Computed values

AuYSrS3 [#63]
functional: DFT (PBEsol)
remark: without LO-TO splitting
top zone-centre optical mode: 304 cm⁻¹

ordered K0.5Na0.5F [#166]
functional: SevenNet-0 (machine-learned potential)
formation energy: -2.45 eV atom⁻¹

Ca2OTe [P4/nmm]
functional: r2SCAN meta-GGA
ρ_calc: 4.026 g/cm3
mean NN distance: 2.512 Å
lattice constant a: 4.516 Å
unit-cell parameter c: 9.050 Å
mean first-shell distance ⟨R⟩ for the Ca site: 2.340 Å

RhRuCaP2 [#119]
functional: DFT (PBEsol)
lowest optical-branch frequency at the BZ center (negative for an imaginary mode): 117.6 cm⁻¹
phonon contribution to the basal-plane electrical resistivity at 300 K: 33.45 μΩ·cm
phonon resistivity ρph parallel to c at T = 300 K: 20.49 μΩ·cm
electron-phonon coupling strength λ: 0.459
electron mean free path (EMFP) at 300 K: 7.146 nm

SnCaAs2O8 [#12], same cell size and shape as CaSnP2O8
functional: r2SCAN meta-GGA
remark: without LO-TO splitting
top zone-centre optical mode: 967 cm⁻¹

AlAuAgAsS4 [#1]
functional: MACE-MPA-0+D3(BJ) (machine-learned potential)
volume per atom: 20.9 Å³/atom

In2Cu2TeS3 [#5]
functional: PET-OMAD-S (machine-learned potential)
Voigt–Reuss–Hill shear modulus: 22.25 GPa
Hill Young's modulus EH: 59.89 GPa
maximum zone-centre vibrational frequency of the computational cell: 298.1 cm⁻¹
mixing energy relative to CuInS2 and CuInTe2 in the I-42d structure: 20.82 meV per atom
VRH Poisson's ratio: 0.346
longitudinal sound velocity vl (polycrystalline): 4.217 km/s

Hf3InN [Pmmm]
functional: mBEEF
formation energy: -0.85 eV atom⁻¹

InHf2Ti [P4/mmm]
functional: PBEsol+DMFT
max. long-lived d moment (PM state): 0.134 μ_B
maximum equal-time d-shell moment: 1.622 μ_B
quasiparticle mass enhancement: 1.059

SiTe2 [Ibam], at 6 GPa
functional: SCAN+rVV10
mean density of states in a window of roughly ±0.2 eV centred on EF: 0.186 states/eV per atom

monoclinic wolframite-type WCuO4 [#13]
functional: HSE06 hybrid DFT
remark: not the ground state
largest atomic spin magnetic moment: 0.790 μ_B
experimental value: WCuO4 (P-1): ordered moment 0.67 μB (for Cu)

wurtzite GaAs [P63mc], +4.5% shear strain between [0001] and [11-20]
functional: DFT-LDA
remark: without LO-TO splitting
top zone-centre optical mode: 275 cm⁻¹
experimental value: GaAs (P63mc): highest zone-centre phonon 267 cm⁻¹ (nanostructure, Raman scattering at room temperature)

SrBaO4 [C2/m]
functional: PET-MAD-S 1.6 (machine-learned potential)
volume per atom: 15.2 Å³/atom

InAg2KCl6 [#148]
functional: DFT (PBEsol)
stiffness matrix element C33: 17.86 GPa
stiffness matrix element C44: 5.03 GPa
VRH Poisson's ratio: 0.328
longitudinal sound velocity vl (polycrystalline): 2.754 km/s
transverse wave speed cT in a polycrystalline solid: 1.395 km/s
elastic Debye temperature θD: 153.0 K

In3Sc6Cd2Mg [#12]
functional: DFT (PBEsol)
mean density of states in a window of roughly ±0.4 eV centred on EF: 0.797 states/eV per atom
Voigt–Reuss–Hill shear modulus: 33.94 GPa
Hill Young's modulus EH: 88.06 GPa
maximum zone-centre vibrational frequency of the computational cell: 292.1 cm⁻¹
VRH Poisson's ratio: 0.297
longitudinal sound velocity vl (polycrystalline): 4.604 km/s

PbGe2SeTe2 [P3m1]
functional: r²SCAN+rVV10
remark: without LO-TO splitting
top zone-centre optical mode: 179 cm⁻¹

Sr2Sc3InO8 [Cm], +0.75% biaxial strain in the (100) plane
functional: r2SCAN meta-GGA
E_strain: 1.225 meV per atom
mean in-plane stress (negative in compression): 2.020 GPa

ordered Mg0.75Zn0.25Te [#121]
functional: r2SCAN meta-GGA
formation energy: -0.93 eV atom⁻¹

Ag4ScMg [#216]
functional: DFT (PBEsol)
formation energy: -0.15 eV atom⁻¹

Cu2RbK3Sb2 [#6]
functional: r2SCAN meta-GGA
average electron effective mass: 0.41 mₑ

CdZnSSe [Pmm2], +1.2% biaxial strain in the (001) plane
functional: PBE0
calculated direct band gap: 2.672 eV
experimental value: Cd0.5Zn0.5S0.5Se0.5 (wurtzite, P63mc): band gap 2.43 eV (film, 300 K, optical transmission)

GaNi2Y2 [#71]
functional: r²SCAN+rVV10
mean density of states in a window of roughly ±0.2 eV centred on EF: 0.620 states/eV per atom

Zr4CN [#65]
functional: PET-OMAD-S (machine-learned potential)
remark: without LO-TO splitting
top zone-centre optical mode: 589 cm⁻¹

Ca2AuP [R3m]
functional: rSCAN
remark: doubtful: it includes the strain energy of another functional's geometry
formation energy: -1.00 eV atom⁻¹